Calculated properties

At the SevenNet-l3i5 (machine-learned potential) level, Ti3Zn2NiInAl2 in Amm2 shows a VRH shear modulus G of 31.94 GPa, a polycrystalline Young's modulus (Hill) of 87.95 GPa, a polycrystalline Poisson's ratio ν (Hill average) of 0.377, a longitudinal acoustic velocity (polycrystalline average) of 5.249 km/s, a transverse acoustic velocity vT in polycrystalline form of 2.335 km/s and a Debye temperature ΘD from the average sound velocity of 312.6 K. At the LDA level, ordered CaHf₁.₅Zr₀.₅Ir₂ in C222, no. 21 (remark: doubtful: it includes the strain energy of another functional's geometry) shows an E_mix (ref. CaHf₂Ir₂ and CaZr₂Ir₂, both I4/mmm) of 0.952 meV per atom. According to PBEsol, Sn₃Si₆C in Imm2, no. 44 ((001) biaxial strain, ε = +2%) has an a-axis lattice constant of 3.967 Å, a length of lattice vector b of 3.992 Å, a c of 27.79 Å, a crystallographic density Dx of 4.050 g/cc, an avg. NN distance rNN of 2.355 Å and a shortest bond length from C to its first coordination sphere of 2.140 Å. According to r2SCANh, ordered In₀.₅Al₀.₅P₀.₅As₀.₅ in Pmm2, no. 25 ((010) biaxial strain, ε = -1.2%) has a calculated VBM–CBM gap of 1.86 eV. Measurements on unstrained CuBiS2 (Pnma) find a band gap of 1.65 eV. According to PBEsol, emplectite CuBiS₂ (under uniaxial strain of -1.6% in the [001] direction) has a calculated lowest direct bandgap of 0.584 eV. According to PBEsol0, CdCu₂GeTeSe₃ in Cm, no. 8 (lattice fixed to that of MgCu₂GeTeSe₃) has a calculated VBM–CBM gap of 1.35 eV. According to vdW-DF-cx, HgIn₂SeTe₃ in P1, no. 1 has a directionally averaged hole effective mass (harmonic mean) of 0.130 m0. According to r2SCAN+rVV10, TiAu₄ in I4/m, no. 87 has a N(E) within ~0.4 eV of EF of 0.707 states/eV per atom. At the TASK level, Ni₃Se₄O₂ in R3, no. 146 shows a N(E) within ~0.4 eV of EF of 0.549 states/eV per atom. According to PET-MAD-S 1.6 (machine-learned potential), NbW₃ in P4/mmm, no. 123 has a stiffness matrix element C44 of 101.3 GPa, a polycrystalline Poisson's ratio ν (Hill average) of 0.281, a longitudinal acoustic velocity (polycrystalline average) of 4.555 km/s, a transverse acoustic velocity vT in polycrystalline form of 2.512 km/s and a Debye temperature ΘD from the average sound velocity of 327.8 K. According to r2SCAN+D3(BJ), cinnabar-type mercury selenide in P3₂21, no. 154 (+3% (112̄0) biaxial strain, out-of-plane dimension fixed) has an avg. NN distance rNN of 2.507 Å, a shortest bond length from Se to its first coordination sphere of 2.506 Å and a d_max from Se to its first coordination shell of 2.509 Å. At the optB88-vdW level, AgGeSiP₃ in Cm, no. 8 shows a calculated VBM–CBM gap of 0.00 eV. At the r2SCAN level, ScInW₂O₈ in P3̄m1, no. 164 shows a ΔHf of -2.46 eV per atom. According to r2SCAN+D4, B₄PAs₂Sb in R3m, no. 160 has a ΔHf of -0.02 eV per atom. According to r2SCAN, Cd2Zn2SeTe3 in R3m (remark: without LO-TO splitting) has a maximum zone-center phonon frequency (no LO-TO splitting) of 195 cm^-1. According to LDA, ScLiO₂ in R3̄m, no. 166 (remark: doubtful: it includes the strain energy of another functional's geometry) has a ΔHf of -3.24 eV per atom. According to r2SCAN, Na2Zn2PAs in P-6m2 has a volume per atom of 20.7 A^3/atom. According to PBEsol+D3, Ga₂SiSe in I4̄2d, no. 122 ((100) biaxial strain, ε = -0.5%) has an energy relative to the unstrained structure of 0.332 meV per atom and a half-trace of the in-plane stress tensor (compression negative) of -0.467 GPa. In experiments on unstrained CuI (F-43m), the highest zone-centre phonon is 126 cm⁻¹ (300 K, inelastic neutron scattering). According to LDA, copper iodide in F4̄3m, no. 216 (lattice fixed to that of CuAt) (remark: without LO-TO splitting) has a maximum zone-center phonon frequency (no LO-TO splitting) of 112 cm^-1. At the r2SCAN level, HfTiVSi₆ in Cm, no. 8 shows a N(E) within ~0.2 eV of EF of 0.439 states/eV per atom. According to TPSSh, magnesium boron nitride in P4/mmm, no. 123 ((001) biaxial strain, ε = -1%) has a calculated VBM–CBM gap of 1.00 eV. At the r2SCAN+SOC level, W₂Ru₃Ag₃ in Amm2, no. 38 (lattice fixed to that of W₂Ru₃Ir₃) shows a N(E) within ~0.2 eV of EF of 0.587 states/eV per atom. At the rVV10 level, CuIn₂SnBi in P3m1, no. 156 shows a N(E) within ~0.2 eV of EF of 0.569 states/eV per atom. According to r2SCAN, SrMg₅Bi₄ in P3̄m1, no. 164 has a K0 of 39 GPa.